Simulation summary

We ran r2SCAN on Ca1 Cu3 Ir4 O12 (space group Im-3, no. 204) and found that its volume is 10.4 Å³ per atom.
When I6 Sb1 Y1 (space group C2, no. 5) is calculated with r²SCAN+rVV10, the volume is 42.1 Å³ per atom.
When a random solid solution of Ba3Ta3.75Nb1.25O15 (space group P4/mbm, no. 127) is calculated with r2SCAN, the volume is 13.8 Å³ per atom.
We ran r2SCAN on a random solid solution of CaGe0.233Sn0.767 (space group Cmcm, no. 63) and found that its volume is 29.0 Å³ per atom.
We ran r2SCAN on a random solid solution of Ir0.5Rh0.5O2 (space group P4_2/mnm, no. 136) and found that its volume is 10.5 Å³ per atom.
When a random solid solution of Zr0.5Mg0.5 (space group P6_3/mmc, no. 194) is calculated with r2SCAN, the volume is 22.6 Å³ per atom.
We ran r2SCAN on a random solid solution of Cr0.75Nb2.25B4 (space group Immm, no. 71) and found that its volume is 10.0 Å³ per atom.
We ran r²SCAN+rVV10 on a random solid solution of Ba2.238Ca0.762SnO (space group Pm-3m, no. 221) (remark: HSE06's gap comes out narrower than the semilocal one, so one of them is wrong) and found that its volume is 29.7 Å³ per atom.
When a random solid solution of CuGaS0.75Se1.25 (space group I-42d, no. 122) is calculated with r2SCAN, the volume is 20.6 Å³ per atom.
We ran r²SCAN+rVV10 on beta-tellurium dioxide (space group Pbca, no. 61) and found that its volume is 15.2 Å³ per atom. When it is measured, the volume is 15.36 Å³/atom (diffraction).
When C10H14Cl4CoN4 (space group C2/c, no. 15) is calculated with r²SCAN+rVV10, the volume is 11.3 Å³ per atom.
When a random solid solution of Ge0.5Y0.5Te (space group Fm-3m, no. 225) is calculated with r²SCAN+rVV10 (remark: The cell didn't keep the structure that is given, since its atoms moved up to 1.8 Å from their sites, so its values are those of a distorted form), the volume is 29.8 Å³ per atom.
When a random solid solution of RhAl0.733In0.267 (space group Pm-3m, no. 221) is calculated with r2SCAN, the volume is 14.1 Å³ per atom.
We ran r²SCAN+rVV10 on a random solid solution of Ge0.733Y0.267Te (space group Fm-3m, no. 225) (remark: The cell didn't keep the structure that is given, since its atoms moved up to 1.3 Å from their sites, so its values are those of a distorted form) and found that its volume is 28.9 Å³ per atom.
When a random solid solution of Zn0.943Pb0.057Te (space group F-43m, no. 216) is calculated with r²SCAN+rVV10, the volume is 28.9 Å³ per atom.
We ran r2SCAN on zinc silicate-II and found that its volume is 11.3 Å³ per atom. As measured, Zn2SiO4 (R-3) has a volume of 12.42 Å³/atom (diffraction).
When a random alloy of ScPt0.238Ni0.762Sn (space group P-62m) is calculated with r2SCAN, the volume is 18.1 Å³ per atom.
We ran r²SCAN+rVV10 on O6 Sb1 Se2 (space group R3, no. 146) and found that its volume is 14.9 Å³ per atom.
When Ag1 Hg2 In1 Se4 (space group I-42m, no. 121) is calculated with r²SCAN+rVV10, the volume is 28.3 Å³ per atom.
When a random solid solution of BaSrIn2O5 (space group Ima2, no. 46) is calculated with r2SCAN, the volume is 16.3 Å³ per atom.
When a random solid solution of Ca0.125Sr0.875SiO3 (space group P-1, no. 2) is calculated with r2SCAN, the volume is 14.0 Å³ per atom.
When Ba2InRuO6 (space group P-3m1) is calculated with r2SCAN, the volume is 14.4 Å³ per atom. When it is measured, the volume is 14.34 Å³/atom (diffraction).
We ran r²SCAN+U on a random solid solution of Y0.375Gd0.625TiO3 (space group Pnma, no. 62) and found that its volume is 11.8 Å³ per atom.
When Mn1 S4 Ta1 (space group P2/m, no. 10) is calculated with r²SCAN+rVV10, the volume is 20.0 Å³ per atom.
When ordered Hf0.5Zr0.5O2 (space group P-4m2, no. 115) is calculated with r2SCAN, the volume is 11.2 Å³ per atom.
We ran r²SCAN+U on Ca1 Fe2 O14 P4 (space group P-1, no. 2) and found that its volume is 12.0 Å³ per atom.
We ran r2SCAN on a random solid solution of V3Ge0.75Ga0.25 (space group Pm-3n, no. 223) and found that its volume is 13.5 Å³ per atom.
When a random solid solution of TiCu0.5Ir0.5Si (space group Pnma, no. 62) is calculated with r2SCAN, the volume is 14.1 Å³ per atom.
When a random solid solution of Mg0.25Zn0.75WO4 (space group P2/c, no. 13) is calculated with r2SCAN, the volume is 10.9 Å³ per atom.
We ran r2SCAN on a random solid solution of Nb2Al0.25Ga0.75C (space group P6_3/mmc, no. 194) and found that its volume is 14.5 Å³ per atom.
When LAMOX (La2Mo2O9) (space group P1, no. 1) is calculated with r2SCAN, the volume is 14.3 Å³ per atom.
We ran r2SCAN on a random alloy of Sc0.625Y0.375VO4 (space group I41/amd) and found that its volume is 12.3 Å³ per atom.